First-principles data

According to PET-OMat-S (machine-learned potential), tetragonal Ti₂HfZrRh₁₂ (I4/mmm) (remark: without LO-TO splitting) has a highest phonon wavenumber at q = 0 (without LO–TO splitting) of 216 cm⁻¹. At the EAM (force field) level, tetragonal ZrPd₈ (I4/mmm) (remark: without LO-TO splitting) shows a highest phonon wavenumber at q = 0 (without LO–TO splitting) of 211 cm⁻¹. According to HSE12s, cubic Ta₇Ru (Im-3m) (remark: without LO-TO splitting) has a highest phonon wavenumber at q = 0 (without LO–TO splitting) of 184 cm⁻¹. At the PBEsol level, hexagonal Zr₄HfSiN₂ (P-6m2) (remark: without LO-TO splitting) shows a highest phonon wavenumber at q = 0 (without LO–TO splitting) of 515 cm⁻¹. According to PET-OMat-S (machine-learned potential), monoclinic SnGe₅SeTe₅ (Cm) (remark: without LO-TO splitting) has a highest phonon wavenumber at q = 0 (without LO–TO splitting) of 181 cm⁻¹. At the PBEsol level, LaCrC2 (Amm2) (remark: without LO-TO splitting) shows a highest phonon wavenumber at q = 0 (without LO–TO splitting) of 1110 cm⁻¹. At the MACE-MPA-0 (machine-learned potential) level, tetragonal ZrCoNi₆ (P4/mmm) (remark: without LO-TO splitting) shows a highest phonon wavenumber at q = 0 (without LO–TO splitting) of 246 cm⁻¹. According to LDA, MgZnSe2 (P-6m2) (remark: without LO-TO splitting) has a highest phonon wavenumber at q = 0 (without LO–TO splitting) of 328 cm⁻¹. At the EAM (force field) level, tetragonal AuCu₂Ag (P4/mmm) (remark: without LO-TO splitting) shows a highest phonon wavenumber at q = 0 (without LO–TO splitting) of 209 cm⁻¹. At the LDA level, cubic HfTa (Pm-3m) (remark: without LO-TO splitting) shows a highest phonon wavenumber at q = 0 (without LO–TO splitting) of 145 cm⁻¹. According to PET-OMat-S (machine-learned potential), tetragonal Ba₂MgAg₃Sn₄ (P-4m2) (remark: without LO-TO splitting) has a highest phonon wavenumber at q = 0 (without LO–TO splitting) of 211 cm⁻¹. According to PET-OMat-S (machine-learned potential), orthorhombic ScMnIr (Imma) (remark: doubtful: it relaxed to a cell whose proportions differ from the given one's by over 8%; without LO-TO splitting) has a highest phonon wavenumber at q = 0 (without LO–TO splitting) of 314 cm⁻¹. According to MACE-MPA-0 (machine-learned potential), hexagonal YPd₂Mg₃ (P6/mmm) (remark: without LO-TO splitting) has a highest phonon wavenumber at q = 0 (without LO–TO splitting) of 384 cm⁻¹. At the LDA level, TiPdPb (F-43m) (remark: without LO-TO splitting) shows a highest phonon wavenumber at q = 0 (without LO–TO splitting) of 212 cm⁻¹. At the PET-OMAD-S+D3(BJ) (machine-learned potential) level, hexagonal Ga₂SeS (P-6m2) (remark: without LO-TO splitting) shows a highest phonon wavenumber at q = 0 (without LO–TO splitting) of 348 cm⁻¹. Experiment gives GaSe0.5S0.5 (alloy, layered hexagonal, P63/mmc) a highest zone-centre phonon of 340 cm⁻¹ (Raman spectroscopy). At the PBEsol level, a sheet of As2Se3 (+2.4% biaxial strain in its plane) (remark: without LO-TO splitting) shows a highest phonon wavenumber at q = 0 (without LO–TO splitting) of 257 cm⁻¹. At the PBEsol level, tetragonal La₂RhAl₄Ge₂ (I4/mmm) (remark: without LO-TO splitting) shows a highest phonon wavenumber at q = 0 (without LO–TO splitting) of 371 cm⁻¹. According to PBEsol, ZnSiO3 (R32) (-1.5% biaxial strain in the (0001) plane) (remark: without LO-TO splitting) has a highest phonon wavenumber at q = 0 (without LO–TO splitting) of 820 cm⁻¹. At the PBEsol level, orthorhombic ScGa₂AlN₄ (Pmm2) (remark: without LO-TO splitting) shows a highest phonon wavenumber at q = 0 (without LO–TO splitting) of 716 cm⁻¹. At the MACE-MPA-0 (machine-learned potential) level, CdHgZn2S4 (I-42m) (remark: without LO-TO splitting) shows a highest phonon wavenumber at q = 0 (without LO–TO splitting) of 285 cm⁻¹. At the PET-OMAD-S (machine-learned potential) level, cubic V₆RhGa (Pm-3) (remark: without LO-TO splitting) shows a highest phonon wavenumber at q = 0 (without LO–TO splitting) of 268 cm⁻¹. At the PBEsol level, tetragonal MoPt₅Cu₄ (P4/mmm) (remark: without LO-TO splitting) shows a highest phonon wavenumber at q = 0 (without LO–TO splitting) of 244 cm⁻¹. According to PBEsol, orthorhombic YGeSi (Cmcm) (remark: without LO-TO splitting) has a highest phonon wavenumber at q = 0 (without LO–TO splitting) of 423 cm⁻¹. At the PET-OMat-S (machine-learned potential) level, Au3AgIn5 (I-4m2) (remark: without LO-TO splitting) shows a highest phonon wavenumber at q = 0 (without LO–TO splitting) of 142 cm⁻¹.